First-principles data

a photodiode's simulation (drift-diffusion, with HSE06's gap and AMSET on r2SCAN's bands) run on CuAlS2 (space group R-3m), wavelength: 250, thickness: 2000, diameter: 50, bias: 3, gap: HSE06, bands: semilocal finished: photodiode cut-off frequency = 8.85 GHz, photodiode quantum efficiency (QE) at 250 nm = 100 %, product of 3 dB bandwidth and QE = 8.85 GHz, saturation current density J_sat = 393.8 A/cm²
derived from AMSET without the carriers' screening of phonons (r2SCAN's bands fitted to HSE06's, with spin-orbit coupling), and from the phonons' Boltzmann equation (r2SCAN+rVV10) run on PbGeO3 (space group R-3, no. 148) finished: figure of merit zT at 900 K and optimal electron doping, with κl scaled from its 300 K value = 0.139
r²SCAN run on CoFe2Mn (space group F-43m, no. 216) finished: volume per atom = 12.0 Å^3/atom
r²SCAN run on Pr2SiO4(CN2) (space group P-1) finished: κL along a at 300 K (BTE, r2SCAN) = 2.74 W m⁻¹ K⁻¹, phonon thermal conductivity along b at 300 K from r²SCAN Boltzmann transport calculations = 2.72 W m⁻¹ K⁻¹, κph ∥ c (300 K, BTE, r2SCAN) = 2.16 W m⁻¹ K⁻¹, phonon mean-free-path at a normalised accumulated thermal conductivity of 0.5 at 300 K (Peierls–Boltzmann equation, r²SCAN) = 17.4 nm, mean κ_lat at 300 K with no phonon–isotope scattering (r2SCAN phonon BTE) = 2.47 W m⁻¹ K⁻¹, four-phonon (4ph) share of scattering among the phonons responsible for heat transport at 300 K from the Peierls–Boltzmann equation in r2SCAN = 26.6 %
HSE06+D3 run on ZrSe2 (space group P-3m1, no. 164) (remark: without LO-TO splitting) finished: highest optical phonon frequency at Γ = 268 cm⁻¹
r²SCAN run on VTiGeC (10-12) surface (space group P-3m1, no. 164) finished: surface formation energy = 2.19 J m-2
strained cells' levels (r2SCAN, without spin-orbit coupling) run on ZnCu2GeTe2S2 (space group Pmn2_1, no. 31) finished: deformation potential Ξ of the conduction band = 3.6 eV
r2SCAN+rVV10 run on PtSeS (space group P3m1, no. 156) finished: κL along a at 300 K (BTE, r2SCAN) = 81.92 W m⁻¹ K⁻¹, phonon thermal conductivity along b at 300 K from r²SCAN Boltzmann transport calculations = 81.92 W m⁻¹ K⁻¹, κph ∥ c (300 K, BTE, r2SCAN) = 4.02 W m⁻¹ K⁻¹, phonon mean-free-path at a normalised accumulated thermal conductivity of 0.5 at 300 K (Peierls–Boltzmann equation, r²SCAN) = 147.0 nm, mean κ_lat at 300 K with no phonon–isotope scattering (r2SCAN phonon BTE) = 58.71 W m⁻¹ K⁻¹, four-phonon (4ph) share of scattering among the phonons responsible for heat transport at 300 K from the Peierls–Boltzmann equation in r2SCAN = 4.0 %
r²SCAN run on ZrHf3O (space group C2/m, no. 12) finished: logarithmic moment ω_log of the Eliashberg spectral function at the r2SCAN level = 14.8 meV, r2SCAN product λ⟨ω²⟩ of EPC constant and mean square phonon frequency = 124 meV²
a calculation of the electrons' pair interaction (RPA screening on LDA's bands) run on Co2Sc3Ge3 (space group Cmcm, no. 63) finished: Coulomb parameter μ = 0.34
r²SCAN run on V10Ge3Si3 (space group Fmm2) finished: largest atomic magnetic moment = 0.74 μ_B, volume magnetization μ0M = 0.00 T, magnitude of the spin polarisation of the Fermi-level density of states = 0.00 %, energy change from FM to the most stable non-FM ordering = -4 meV per magnetic atom
r2SCAN+D4 run on Sb3TeSe2 (space group P-3m1, no. 164) (remark: without spin-orbit coupling) finished: theoretical VBM–CBM gap = 0.00 eV
r2SCAN+U with independent particles and r2SCAN+U's gap run on KGdCuO3 (space group Immm) finished: IPA optical dielectric constant = 4.53, linear absorption coefficient at a wavelength of 589 nm = 1.43 per μm, maximum theoretical power conversion efficiency (PCE) of a solar absorber layer 50 nm thick = 3.4 %
r2SCAN+rVV10 run on B4C (space group Cm, no. 8) finished: G = 212 GPa, Young's modulus = 494 GPa [expt.: B4C (B4C type, R-3m): shear modulus 184 GPa; B4C (R-3m): Young's modulus 441 GPa (298 K)]
r2SCAN+U run on Fe4O5 (space group Cmcm, no. 63) finished: volume per atom = 10.0 Å^3/atom [expt.: volume 9.94 Å³/atom (diffraction)]
r²SCAN run on CoLaSiN (space group P4/nmm, no. 129) finished: mass density = 6.62 g/cm^3, formation energy ΔEcp relative to the most competing phases = -75 meV per atom, cohesion energy = 5.64 eV per atom, density of states at the Fermi energy = 0.36 per eV per atom
r²SCAN run on IrMnO4 (space group Cmmm, no. 65), temperature: 300 finished: four-phonon (4ph) share of scattering among the phonons responsible for heat transport at 300 K from the Peierls–Boltzmann equation in r2SCAN = 3.0 %, phonon mean-free-path at a normalised accumulated thermal conductivity of 0.5 at 300 K (Peierls–Boltzmann equation, r²SCAN) = 66.1 nm
Boltzmann equation in r2SCAN run on AlCd2AgS4 (space group Pmn2_1, no. 31), temperature: 300 finished: directionally averaged lattice thermal conductivity κL at 300 K from the r2SCAN phonon BTE = 1.79 W m⁻¹ K⁻¹, smallest eigenvalue of the κL tensor at 300 K (r2SCAN-BTE) = 1.59 W m⁻¹ K⁻¹, ratio of largest to smallest principal lattice thermal conductivity at 300 K from the phonon Boltzmann equation at the r²SCAN level = 1.20, r2SCAN average phonon linewidth-to-frequency ratio at 300 K = 2.9 %, r2SCAN coherence fraction κC/(κP + κC) at 300 K = 6.09 %
r2SCAN+U with the gap of HSE06, with independent particles run on alpha-VO5S finished: imaginary refractive index k of the film at 193 nm = 0.25, film n at 193 nm = 2.46
r2SCAN, without spin-orbit coupling, over all directions run on Ga7Te10 (space group R32, no. 155) finished: average electron effective mass = 1.32 m0
r2SCAN+rVV10 run on Mg5Te4S (space group I-4, no. 82) finished: compression modulus = 42 GPa
r2SCAN+U run on AlMnSbO5 (201) surface (space group Pbam, no. 55) finished: surface formation energy = 0.55 J m-2
r²SCAN run on TlBe2Zr2 (space group P4/mbm, no. 127) finished: ΔHf = -0.23 eV per atom
G0W0 from r2SCAN run on In4BiTe3 (space group I4/mmm, no. 139) finished: excited-electron lifetime at 2 eV from one-shot GW = 14.0 fs, electron IMFP at 2 eV (G0W0) = 10.4 nm, electron IMFP at 5 eV (G0W0) = 2.6 nm, G0W0 hole lifetime at 2 eV = 8.5 fs, hole IMFP at 2 eV (G0W0) = 5.4 nm